When CaCu2Se4Sr (space group P4/mmm) ((100) plane strained biaxially by -0.75%) is calculated with DFT-PBE, the unit-cell edge length c is 8.100 Å, the mass per unit volume is 4.895 g/cm³, the mean NN distance is 2.634 Å, the minimum distance from Ca to its nearest neighbors is 3.104 Å, the longest center-to-vertex distance in the Ca coordination polyhedron is 3.133 Å and the lattice strain Δd/d_0 of the (100) planes is 0.410 %.

When AgAlCo (space group I4mm) is calculated with DFT-PBEsol (remark: without LO-TO splitting), the maximum zone-center phonon frequency (no LO-TO splitting) is 315 cm-1.

We ran DFT-PBEsol on Hf2O7Pb3 (space group I4/mmm) and found that its lowest ω_opt(Γ) (< 0 if imaginary) is -102.8 cm-1.

We ran MACE-MPA-0 (machine-learned potential) on Hg3PbSe2Te2 (space group Cm) and found that its lowest ω_opt(Γ) (< 0 if imaginary) is 11.45 cm-1.

When SrMnSi2 (space group I4/mmm) is calculated with MACE-MPA-0 (machine-learned potential), the V/N is 20.8 Å3/atom.

When InBAs2 (space group R3) is calculated with HSE06+D3(BJ), the calculated energy band gap is 0.00 eV.

We ran r2SCAN+rVV10 on KLaInTaO6 (space group P4mm) and found that its calculated smallest valence-to-conduction band gap at the same k-point is 2.807 eV.

We ran DFT-PBEsol on a free-standing 2D crystal of Se4SnZr and found that its a is 3.719 Å, its unit cell dimension b is 6.677 Å, its mean NN distance is 2.682 Å, its thickness d from the bottommost to the topmost atom is 3.193 Å, its minimum distance from Sn to its nearest neighbors is 2.692 Å and its longest center-to-vertex distance in the Sn coordination polyhedron is 2.777 Å.

When NbReS2Te2 (space group Pmn2_1) ((001) plane strained biaxially by +2.4%) is calculated with rev-vdW-DF2, the D(E) averaged from about 0.4 eV below to about 0.4 eV above E_F is 0.459 states/eV per atom, the E_strain is 13.02 meV/atom and the average of the two in-plane principal stresses (tension taken as positive) is 3.627 GPa.

When 2H-WS2 (space group P63/mmc) (-2.25% uniaxial strain along [11-20]) is calculated with GFN1-xTB (tight binding) (remark: doubtful: it relaxed to a cell whose proportions differ from the given one's by over 8%; without LO-TO splitting), the maximum zone-center phonon frequency (no LO-TO splitting) is 455 cm-1. Experiment gives unstrained WS2 (P63/mmc) a highest zone-centre phonon of 438.3 cm⁻¹ (powder, 300 K, infrared reflectance).

We ran PET-OMat-S (machine-learned potential) on CoNiRu (space group I4mm) and found that its Voigt–Reuss–Hill shear modulus is 111.5 GPa, its VRH-averaged elastic modulus E is 279.2 GPa, its elastic tensor component C11 is 356.4 GPa, its elastic tensor component C12 is 74.45 GPa, its elastic tensor component C13 is 144.8 GPa and its elastic tensor component C33 is 249.7 GPa.

When P4S5 (space group P2_1/m) (+1.5% uniaxial deformation along [001], cell otherwise fixed) is calculated with PBE0, the calculated energy band gap is 4.08 eV.

When LaO3Sc (space group P3m1) (at the lattice parameters of LaYO3) is calculated with DFT-PBE, the lowest ω_opt(Γ) (< 0 if imaginary) is 111.0 cm-1, the average high-frequency dielectric constant is 4.831, the direction-averaged n(0) is 2.198 and the n_e − n_o is -0.041. In experiments on LaO3Sc (Pnma), the refractive index is 2.15 (film, ellipsometry at 400 nm).

We ran DFT-PBE on a sheet of SnSe and found that its average two-dimensional elastic modulus E_2D is 28.03 N/m.

We ran PET-MAD-S 1.6 (machine-learned potential) on ClCsGeI2 (space group P4/mmm) (remark: without LO-TO splitting) and found that its maximum zone-center phonon frequency (no LO-TO splitting) is 83 cm-1.

We ran DFT-PBEsol on HfN8VZr6 (space group P2/m) and found that its magnetization M is 0.07 μB per atom.

We ran r2SCAN+rVV10 on L12 Ni3Pt and found that its V/N is 11.8 Å3/atom.

When Cd5S3Se3Zn (space group P3m1) ((0001) plane strained biaxially by -1%) is calculated with HSE06@PBE, the calculated energy band gap is 1.45 eV.

When Nb3P4Ta (space group Cc) (50% unlike-species pairs, Cc ordering) is calculated with DFT-PBEsol, the calculated energy band gap is 0.00 eV.

We ran PET-OMat-S (machine-learned potential) on CoB (space group Cmcm) (+2.4% uniaxial strain along [100]) and found that its lowest ω_opt(Γ) (< 0 if imaginary) is 174.4 cm-1.

When CrN2Nb (space group P4/mmm) (ferromagnetic order) is calculated with AM05, the calculated energy band gap is 0.00 eV.

We ran DFT-PBEsol on zabuyelite (Li2CO3) (space group C2/c) and found that its total (electronic + ionic) dielectric constant is 5.4. When it is measured, the static permittivity is 4.9 (291 K, at 0.2 MHz).

We ran DFT-HSE06 on Te3V2 (space group R-3) and found that its maximum local spin moment is 2.411 μB.

When MgS4Zn3 (space group P-43m) ((111) plane strained biaxially by -1%) is calculated with PET-MAD-S 1.6 (machine-learned potential), the E_strain is 1.713 meV/atom and the average of the two in-plane principal stresses (tension taken as positive) is -1.395 GPa.